| crystal | space group | case | method | remark | result | experiment |
|---|---|---|---|---|---|---|
| HgZn<sub>2</sub>Se<sub>3</sub> | Imm2, #44 | - | Stillinger-Weber (force field) | without LO-TO splitting | highest zone-center phonon 324 cm⁻¹ | - |
| defect chalcopyrite CdAl<sub>2</sub>Te<sub>4</sub> | I-4, #82 | In at the Cd position, 1 in every 5 substituted | DFT-PBE | - | lattice constant a 6.320 Å; lattice constant c 11.90 Å; mean distance from the doped site to its 4 nearest neighbours 2.983 Å; change in volume per atom 1.137 % | - |
| CuVOTe | P4/nmm | (100) surface, 5.4 Å film | DFT-PBEsol | - | surface energy 0.6 J/m² | - |
| Pd<sub>2</sub>AuSn<sub>2</sub> | P3m1, #156 | (11-20)-oriented surface, 6.7 Å thin film | DFT-PBEsol | - | surface energy 0.9 J/m² | - |
| W2S3Se | Cm | - | DFT-r2SCAN | doubtful: it includes the strain energy of another functional's geometry | formation energy -0.8 eV per atom | - |
| rutile HfO<sub>2</sub> | - | neutral H interstitial defect, 24-atom supercell | WC | - | calculated widest gap near the Fermi level 3.911 eV; calculated gap between filled and empty levels 0.000 eV | undoped HfO2 (monoclinic, P21/c): band gap 5.8 eV |
| Bi2Sb4Se2Te7 | - | sheet | DFT-PBE | - | calculated band gap 0.6 eV | - |
| MgYAg | P31m, #157 | Ca at the Y position, 1 in every 9 substituted | DFT-r2SCAN | - | substitution energy 0.2 eV | - |
| CSi7 | P3m1 | - | DFT-PBE | - | density of states within about 0.2 eV of the Fermi level 0.098 states/eV per atom | - |
| Y<sub>3</sub>ScIn<sub>4</sub>Al<sub>4</sub>N<sub>12</sub> | P3m1, #156 | neutral vacancy on the In sublattice (site 1 of 2), 24-atom supercell | DFT-r2SCAN | doubtful: the cell isn't fully relaxed | net spin moment of the cell 3 μB; largest spin moment on one atom 0.475 μB | - |
| KFe<sub>2</sub>As<sub>2</sub> | I4/mmm, #139 | (101)-oriented surface, 3.6 Å thin film | AM05 | - | magnetic moment 0.9 μB per atom | - |
| CuAuSn | - | (001) film, about 13 Å thick, with Sb for the outermost Sn | DFT-PBEsol | doubtful | density of states within about 0.2 eV of the Fermi level 0.497 states/eV per atom | - |
| ScGaAl<sub>6</sub>N<sub>8</sub> | C2/m, #12 | neutral vacancy on the Al sublattice (site 2 of 3), 48-atom supercell | revTPSS | doubtful: the moment doesn't fit the electron count, so bands are partly filled on this k-mesh | calculated widest gap near the Fermi level 2.827 eV; calculated gap between filled and empty levels 0.000 eV | - |
| Si | C2/m | (100) surface, 10.4 Å film, hydrogen-capped | HSE06@PBE | - | electron affinity 3.5 eV | - |
| SnSi<sub>2</sub>Ge<sub>3</sub> | Imm2, #44 | (010)-oriented surface, 12.1 Å slab, dangling bonds saturated with H | PET-OMAD-S (machine-learned potential) | - | surface energy relative to the bulk and H2 molecules 0.226 J/m² | - |
| RuAl<sub>2</sub> | I4/mmm, #139 | (110)-oriented surface, 4.5 Å thin film | DFT (LDA) | - | work function 4.6 eV | - |
| BiSbSe<sub>2</sub>Te | - | P at the Se position (next to 1 Bi and 2 Sb) in a sheet, 1 in every 8 substituted | DFT-PBEsol | - | work function 5.5 eV | - |
| ordered Sn<sub>0.75</sub>Si<sub>0.25</sub>C | P-43m, #215 | - | DFT-PBE | - | volume 15 Å³ per atom | - |
| Li<sub>2</sub>AgIn | F-43m, #216 | (110)-oriented surface, 9.2 Å thin film | DFT-r2SCAN | doubtful: it includes the strain energy of another functional's geometry | surface energy 0.8 J/m² | - |
| Ti5C2N3 | C2/m | - | DFT-PBEsol | - | lattice constant a 9.951 Å; lattice constant b 2.997 Å; lattice constant c 7.344 Å | - |
| LaPd<sub>2</sub>Sb<sub>2</sub> | P4/nmm, #129 | (100)-oriented surface, 7.0 Å thin film | rev-vdW-DF2 | - | density of states within about 0.2 eV of the Fermi level 0.514 states/eV per atom | - |
| GeBiSbTe4 | R3m | sheet, 1 layer | rVV10 | doubtful | electron affinity 4.5 eV | - |
| ordered SnS<sub>0.5</sub>Se<sub>0.5</sub> | R-3m, #166 | (11-20)-oriented surface, 4.1 Å thin film | DFT-PBEsol | - | surface energy 0.2 J/m² | - |
| LuYIr6B3C | P-6m2 | - | DFT-PBE | - | volume 13 Å³ per atom | - |
| SiAsPO7 | P21 | - | DFT-PBE | doubtful: it includes the strain energy of another functional's geometry | energy of mixing from SiP2O7 and SiAs2O7 in the P21/c structure 5.836 meV/atom | - |
| ordered Sc<sub>0.5</sub>In<sub>0.5</sub>N | Pmm2, #25 | C at the N position (site 5 of 6), dopant: C, 16.7% | DFT-r2SCAN | - | lattice constant a 3.239 Å; lattice constant b 4.683 Å; lattice constant c 9.746 Å; mean distance from the doped site to its 6 nearest neighbours 2.334 Å; change in volume per atom 1.880 % | - |
| B2 RuAl | Pm-3m, #221 | (110)-oriented surface, 10.5 Å thin film | DFT-PBE | - | density of states within about 0.2 eV of the Fermi level 0.936 states/eV per atom | - |
| NbRu<sub>2</sub>Al | Fm-3m, #225 | (110)-oriented surface, 4.4 Å thin film | DFT-r2SCAN | - | work function 4.6 eV | - |
| Fe<sub>3</sub>CoB<sub>2</sub> | Fmm2, #42 | neutral Co on the Fe site (next to 4 B, 4 Co and 7 Fe), 36-atom supercell | DFT-PBE | - | mean outward shift of the defect site's first shell of neighbours -0.001 Å; largest shift of a host atom 0.010 Å | - |
| Bi<sub>4</sub>Te<sub>3</sub> | C2/m, #12 | - | GFN1-xTB (tight binding) | - | volume 31 Å³ per atom | Bi4Te3 (R-3m): volume 34.22 Å³/atom (diffraction) |
| moganite (SiO<sub>2</sub>) | - | (001)-oriented surface, 3.4 Å thin film | DFT-PBEsol | - | electron affinity 3.7 eV | SiO2 (amorphous): electron affinity 0.9 eV (298 K) |
| orthorhombic ZnGeN2 | Pna21 | (100) surface, 10.9 Å film | DFT-PBEsol | - | ionization energy 5.6 eV | - |